ZrHfBa2Te6 (P-3m1, No. 164), external pressure of 2 GPa by DFT-PBE -> near-Fermi-level density of states (DOS, window half-width ≈ 0.2 eV) 0.381 states/eV per atom
SnSi5 (P3m1), +1.2% shear strain between [0001] and [11-20] by DFT-r2SCAN (remark: without LO-TO splitting) -> ω_max(Γ) 494 1/cm
As2I2F11 (C2, No. 5) by DFT (LDA) -> near-Fermi-level density of states (DOS, window half-width ≈ 0.4 eV) 0.147 states/eV per atom
Cu6STe5 (Pmm2, No. 25) by PBE+D3(BJ) -> a 3.267 Å, b-axis lattice constant 3.911 Å, lattice constant c 19.19 Å, crystal density 7.120 g/cc, average nearest-neighbour interatomic distance 2.510 Å, minimum first-shell distance around Cu 2.262 Å
Sn3CoCsO8 (Cm, No. 8) by PBE+U -> net magnetization 0.31 μB per atom
rutile SnO2 (P42/mnm), -1.6% biaxial strain in the (001) plane by PET-MAD-S 1.6 (machine-learned potential) -> volume per atom 11.8 Å3/atom [measured: unstrained SnO2 (P42/mnm): volume = 11.92 Å³/atom (diffraction)]
gallium(III) antimonide (P4/mmm, No. 123) by DFT-PBEsol -> heat of formation 0.09 eV/atom [measured: GaSb (F-43m): formation enthalpy = -41.9 kJ/mol]
GaBNP (Pm) by DFT-PBE -> near-Fermi-level density of states (DOS, window half-width ≈ 0.2 eV) 0.070 states/eV per atom
iridium by DFT-PBEsol -> bulk modulus B0 391 GPa [measured: bulk modulus = 370 GPa (fcc)]
GaCrMo3Hf9 (P63/mmc, No. 194) by DFT-PBE -> a 8.629 Å, lattice constant c 8.615 Å
Sn2ReS3Se3 (P3m1, No. 156) by DFT-PBE -> near-Fermi-level density of states (DOS, window half-width ≈ 0.2 eV) 0.407 states/eV per atom
SrGd2Nb2O9 (Cmc21) by PBE+U -> heat of formation -3.45 eV/atom
InScAlN3 (P3m1) by DFT-PBEsol -> hole eff. mass (directional harmonic avg.) 0.590 mₑ
InBN2 (P3m1, No. 156) by DFT-r2SCAN -> volume per atom 10.5 Å3/atom
MoZr3C4 (C2/m, No. 12), uniaxial strain ∥ [001]: +4.5%, transverse dimensions constant by MACE-MPA-0 (machine-learned potential) -> strain energy per atom 35.65 meV per atom, uniaxial stress (tension positive) 18.90 GPa
W3MoIr2Cu2 (Pm), -3% biaxial strain in the (010) plane by DFT-r2SCAN -> d_max from Cu to its first coordination shell 2.761 Å, strain perpendicular to the (010) plane 1.991 %
Sn3Ti2S5Se5 (P3m1, No. 156), (0001) biaxial strain, ε = +3% by PBE+D3(BJ) -> volume per atom 23.2 Å3/atom
Cu (Fm-3m), +2% biaxial strain in the (001) plane, other dimensions held by revPBE -> near-Fermi-level density of states (DOS, window half-width ≈ 0.2 eV) 0.301 states/eV per atom, ⟨vF⟩ 10.89 10⁵ m/s
indium monobismuthide (P63/mmc, No. 194) by revPBE (remark: doubtful) -> near-Fermi-level density of states (DOS, window half-width ≈ 0.2 eV) 0.623 states/eV per atom
molybdenum(IV) telluride, two-dimensional structure by DFT-r2SCAN -> valence band maximum below the vacuum level 5.07 eV
Ti2ZrHfO8 (Pm, No. 6), +2% [001] uniaxial strain by DFT-PBEsol -> strain energy per atom 0.926 meV per atom, uniaxial stress (tension positive) 0.853 GPa
La3Y3TaNbO14 (P1) by DFT-PBE (remark: doubtful: it includes the strain energy of another functional's geometry) -> heat of formation -3.35 eV/atom
V2NbSi6 (C222, No. 21) by DFT-PBE -> near-Fermi-level density of states (DOS, window half-width ≈ 0.2 eV) 0.513 states/eV per atom
L10 FeNi, external pressure of 5 GPa by DFT-PBEsol -> net magnetization 1.63 μB per atom [measured: Fe0.5Ni0.5 (alloy, Fm-3m) at ambient pressure: saturation moment per atom = 1.69 μB (experimental value quoted from Swartzendruber et al.)]